Simulation summary

crystal & space group & case & measured & theory & remark & result \\
\hline
ordered Hg0.25Mg0.75Te & No. 38 & +1% [001] uniaxial strain & - & LDA & - & computed direct gap E_g,dir 1.139 eV \\
FeRhF6 & R-3 & - & - & r2SCAN & - & elastic stiffness coefficient c44 62.29 GPa; maximum local spin moment 4.114 Bohr magnetons; Hill-averaged Poisson ratio 0.153; polycrystalline longitudinal elastic wave velocity v_l 4.406 km/s; transverse acoustic velocity v_T in polycrystalline form 2.821 km/s; Debye temperature from elastic wave velocities 401.5 K \\
Sr2PdPt & R3m & - & - & PET-MAD-S 1.6 (machine-learned potential) & - & Voigt–Reuss–Hill shear modulus 12.45 GPa; polycrystalline Young's modulus (Hill) 32.91 GPa; elastic stiffness coefficient c11 77.39 GPa; elastic stiffness coefficient c12 49.37 GPa; elastic stiffness coefficient c13 11.23 GPa; elastic stiffness coefficient c33 30.21 GPa \\
GeRu3SiZn & No. 139 & - & - & OFR2 & doubtful: it includes the strain energy of another functional's geometry & formation energy -0.28 eV per atom \\
CaGaGeH & No. 156 & - & volume = 17.90 Å³/atom (diffraction) & HSE06 & - & volume 17.7 Å³ per atom \\
B2Cu2S3Se & No. 5 & (001) in-plane biaxial strain of -1% & - & HSE06 & - & computed direct gap E_g,dir 2.554 eV \\
AlGeSb & No. 166 & - & - & PET-OMAD-S (machine-learned potential) & - & elastic stiffness coefficient c44 22.82 GPa; Hill-averaged Poisson ratio 0.288; calculated Vickers hardness (empirical relation) 3.728 GPa; polycrystalline longitudinal elastic wave velocity v_l 4.323 km/s; transverse acoustic velocity v_T in polycrystalline form 2.358 km/s; Debye temperature from elastic wave velocities 259.1 K \\
Ca4PbTe5 & No. 139 & sheared by +5.4% between the [100] and [001] axes & - & r2SCAN & - & min. optical phonon freq. at Γ (imag. as negative) 28.74 cm⁻¹ \\
Hg2PbTe4Zn & No. 115 & - & - & r2SCAN & without LO-TO splitting & highest Γ-point phonon frequency 167 cm⁻¹ \\
BaMoAsO6 & P312 & - & - & PBEsol & - & near-Fermi-level density of states (DOS, window half-width ≈ 0.2 eV) 0.239 states/eV per atom; maximum local spin moment 0.000 Bohr magnetons \\
6H-silicon carbide & No. 186 & (11-20) in-plane biaxial strain of +3% & unstrained SiC (6H, P63mc): band gap = 3.0 eV (UV-Vis-NIR transmission) & PBEsol & - & computed band gap 1.60 eV \\
C5Mo2Si3 & No. 160 & - & - & vdW-DF3-opt1 & - & near-Fermi-level density of states (DOS, window half-width ≈ 0.2 eV) 0.346 states/eV per atom \\
ScAgF4 & P4/mmm & - & - & r2SCAN+D3(BJ)-ATM & - & computed band gap 3.10 eV \\
SiTiV & No. 129 & +2% [100] uniaxial strain & - & N12 & - & volume 14.1 Å³ per atom \\
FrInO2 & No. 122 & +1% [100] uniaxial strain & - & PBEsol & - & energy relative to the unstrained structure 0.385 meV per atom; longitudinal stress in uniaxial tension (+) or compression (−) 0.624 GPa \\
TaW4 & No. 166 & +2% biaxial strain parallel to (11-20), zero out-of-plane strain & - & PET-OMAD-S (machine-learned potential) & - & min. optical phonon freq. at Γ (imag. as negative) 141.7 cm⁻¹ \\
H4PtSr2 & No. 139 & (001) in-plane biaxial strain of +1% & - & HSE06 & - & computed band gap 1.40 eV \\
Cs3NaS & Pm-3m & - & - & PBEsol & - & formation energy -0.56 eV per atom \\
Ca2PdRh & Fm-3m & - & - & PBEsol+DMFT & - & largest long-lived d-shell local moment in the paramagnetic state 0.026 Bohr magnetons; largest instantaneous d-shell moment m_inst 0.881 Bohr magnetons; quasiparticle mass enhancement factor m*/m_b 1.028 \\
FrO2Sc & No. 194 & - & - & PET-MAD-S 1.6 (machine-learned potential) & - & elastic stiffness coefficient c44 20.54 GPa; Hill-averaged Poisson ratio 0.328; polycrystalline longitudinal elastic wave velocity v_l 4.925 km/s; transverse acoustic velocity v_T in polycrystalline form 2.489 km/s; Debye temperature from elastic wave velocities 320.9 K \\
ordered Sn0.8Ge0.2Te & No. 166 & - & - & r2SCAN & - & Voigt–Reuss–Hill shear modulus 32.95 GPa; polycrystalline Young's modulus (Hill) 79.63 GPa; elastic stiffness coefficient c11 86.87 GPa; elastic stiffness coefficient c12 17.12 GPa; elastic stiffness coefficient c13 32.08 GPa; elastic stiffness coefficient c33 72.95 GPa \\
Ga2Al2AsSb3 & P3m1 & +1% biaxial strain in the (11-20) plane & - & r2SCAN & without LO-TO splitting & highest Γ-point phonon frequency 327 cm⁻¹ \\
NaRbSe & No. 129 & - & - & HSE06 & - & volume 31.3 Å³ per atom \\
cuprous chromite & No. 63 & at 4.5 GPa & - & PBEsol+DMFT & - & largest long-lived d-shell local moment in the paramagnetic state 2.866 Bohr magnetons; largest instantaneous d-shell moment m_inst 3.024 Bohr magnetons \\